Calculated properties

CdVO₃ [Cmcm, orthorhombic], unrelaxed symmetry: Cmcm by DFT-LDA → magnetization M 0.18 μB/atom; vs experiment: CdVO3 (Pnma): net moment 0.2 μB/atom (roughly, at 2 K, by SQUID magnetometry, on a polycrystal)
CdCoO₂ [P4̄m2, tetragonal], +1% [110] uniaxial strain, lateral dimensions fixed by DFT (PBEsol) → magnetization M 0.00 μB/atom
CaBi2Pb [P4/mmm], +0.5% uniaxial strain along [100] by DFT (PBEsol) → volume 29.6 Å³/atom
2H-tin disulfide, +1% uniaxial deformation along [11̄00] by PET-MAD-S 1.6+D3(BJ) (machine-learned potential) → volume 23.0 Å³/atom
ZrSiC₂ [P3m1, trigonal] by r2SCAN meta-GGA → lowest optical phonon frequency at Γ (imaginary shown as negative) 20.73 cm^-1, one-third of the trace of the high-frequency dielectric tensor 11.54, isotropically averaged refractive index n(λ → ∞) 3.398
ordered PbS₀.₇₅Se₀.₂₅ [Fmmm, orthorhombic] by DFT (PBE) → a-axis length 8.565 Å, b lattice parameter 8.566 Å, lattice parameter c 12.10 Å, crystallographic density D_x 7.511 g/cm3, mean nearest-neighbour distance 3.000 Å
CaSnO₂Se [Amm2, orthorhombic], under 10 GPa by DFT (PBE) (remark: doubtful) → b lattice parameter 5.746 Å, lattice parameter c 5.667 Å, mean nearest-neighbour distance 2.299 Å, avg. NN distance at the Sn site (4 neighbors) 2.036 Å
Hf₃Nb₂N₅ [R3̄m, rhombohedral], +0.5% uniaxial deformation along [11̄00] by DFT (PBEsol) → volume 11.0 Å³/atom
Ti₃Mo₃Co₇ [R3m, rhombohedral] by DFT-LDA → volume 12.0 Å³/atom
cubic perovskite cesium lead bromide, [001]–[110] shear strain: +2.25% by HSEsol → calculated electronic band gap 2.34 eV
Re₆SnGeC₂ [P4/mmm, tetragonal] by PET-OMat-S (machine-learned potential) → volume 14.1 Å³/atom
Re2MoO9 [Cmmm] by DFT (PBE) (remark: doubtful) → density of states within about 0.4 eV of the Fermi energy 0.300 states/eV per atom